First-principles data

BiNbSe2Br5 in F222, no. 22 was studied in r2SCAN+D4, where its energy of formation equals -0.8 eV/atom.

Within DFT (r2SCAN), La5Cr3Tc3O18 (lanthanum chromium technetium oxide) in Cm, no. 8 is found to have an energy of formation of -2.8 eV/atom.

Rb4BaCdO4 in Cmc21 was studied in DFT (r2SCAN), where its volume equals 25 Å³/atom.

Rb2MnSe2 in Ibam was studied in DFT (r2SCAN), where its volume equals 33 Å³/atom. Experimentally, it has a volume of 33.13 Å³/atom (diffraction).

Within DFT (r2SCAN), brannerite-type UTi2O6 (remark: the magnetic order is undecided) is found to have a net moment of 0.2 μB/atom.

Within r2SCAN+U, ε-FeO(OH) in Pmn21, no. 31 is found to have a density of 4.43 g/cm³. Experimentally, FeO(OH) (α (goethite), Pnma) has a density of 4.269 g/cm³ (X-ray).

Within hybrid DFT (HSE06), BiCu2In3Te4 (bismuth copper indium telluride) in I-4m2, no. 119 is found to have an energy of formation of -0.3 eV/atom.

Within a Pourbaix diagram (r2SCAN, with tabulated energies of ions and oxides), Pt5Cu4Sb in P4/m is found to have a share of its atoms other than O and H that dissolve or leave as gas at pH 1 and 0.8 V of 40 %, a volume of the solids with oxygen that it turns into at pH 1 and 0.8 V, over its own of 0.3 and a driving force to decompose in water at pH 1 and 0.8 V of 0.48 eV per atom.

Within DFT (r2SCAN), intermetallic Ca2Ni5Zn5 in Cmmm, no. 65 is found to have a volume of 15 Å³/atom.

Within hybrid DFT (HSE06), TlSb4F13 in I-4 is found to have a theoretical band gap of 6.0 eV.

Li5O3(O2)4 in Imm2 was studied in DFT (r2SCAN), where its density equals 2.30 g/cm³, its energy above competing phases equals 97 meV/atom, its cohesive energy equals 3.31 eV/atom and its states at Fermi level equals 0.38 per eV per atom.

Within DFT (r2SCAN), Ra2ScNbO6 in Pma2 is found to have a density of 7.72 g/cm³, an energy above competing phases of 36 meV/atom and a cohesive energy of 6.34 eV/atom.